Computed values

Calculations on cubic MgAg2In (Fm-3m, no. 225) with HISS yield a near-Fermi-level density of states (DOS, window half-width ≈ 0.2 eV) of 0.174 states/eV per atom and a ⟨v_F⟩ of 16.66 10⁵ m/s.

Calculations on rhombohedral Ga2Al5P4As3 (R3m, no. 160) with PET-OMat-S (machine-learned potential) yield an elastic tensor component C44 of 38.15 GPa, a Hill-averaged Poisson ratio of 0.252, a Vickers hardness (empirical model) of 6.536 GPa, a polycrystalline longitudinal sound velocity of 6.237 km s⁻¹, a transverse wave speed c_T in a polycrystalline solid of 3.590 km s⁻¹ and a Debye temperature Θ_D from the average sound velocity of 423.6 K.

Calculations on rhombohedral Sc6YInO12 (R-3, no. 148) with HSEsol yield a calculated electronic band gap of 5.84 eV.

With PET-OMat-S (machine-learned potential), we obtain for tetragonal Ga4NSbPAs (I-4, no. 82) a K_0 of 74 GPa.

Calculations on InTaO4 (Cmmm) with HISS yield an atomic volume of 12.1 Å³/atom. When InTaO4 (P2/c) is measured, the volume is 11.98 Å³/atom (diffraction).

With HSE, we obtain for Li2PtO3 (C2/m) (at 5 GPa) a calculated electronic band gap of 3.86 eV. As measured, Li2PtO3 (C2/m) at ambient pressure has a band gap of 2.3 eV (UV-visible reflectance).

Calculations on rhombohedral ordered In0.6Al0.4P0.6As0.4 (R3m, no. 160) (P = 1.5 GPa) with r²SCAN yield an a-axis length of 4.080 Å, a cell length c of 50.15 Å, a theoretical density of 4.419 g/cm³ and an average nearest-neighbor distance ⟨d_NN⟩ of 2.468 Å.

With TM, we obtain for AlB2-type LuB2 (P6/mmm) a near-Fermi-level density of states (DOS, window half-width ≈ 0.4 eV) of 0.280 states/eV per atom.

Calculations on monoclinic ordered NbS1.25Se0.75 (Cm, no. 8) with DFT-LDA yield a near-Fermi-level density of states (DOS, window half-width ≈ 0.4 eV) of 0.703 states/eV per atom.

Calculations on In4AlP3Sb2 (Imm2) (at 2 GPa) with vdW-DF-cx yield a calculated direct gap E_g,dir of 0.241 eV.

Calculations on orthorhombic GeB (Iba2, no. 45) with r²SCAN yield a near-Fermi-level density of states (DOS, window half-width ≈ 0.2 eV) of 0.119 states/eV per atom.

With HISS, we obtain for monoclinic ordered MgSe0.125S0.125Te0.75 (Pm, no. 6) (+2% uniaxial strain parallel to [010]) a lowest ω_opt(Γ) (< 0 if imaginary) of 46.00 cm⁻¹.